[rVV10] fluorite europium difluoride: atomic volume = 16.5 Å3/atom [lab value: volume 16.23 Å³/atom (diffraction)]
[HSEsol] baryte (barium sulfate): atomic volume = 14.1 Å3/atom [lab value: volume 14.44 Å³/atom (diffraction)]
[TASK] cubic cesium lead trichloride, at the r2SCAN+rVV10 geometry: calculated minimum direct band gap = 3.40 eV
[vdW-DF3-opt2] Ti2GaN MAX phase: second-order elastic constant C33 = 287 GPa, second-order elastic constant C44 = 125 GPa, second-order elastic constant C66 = 113 GPa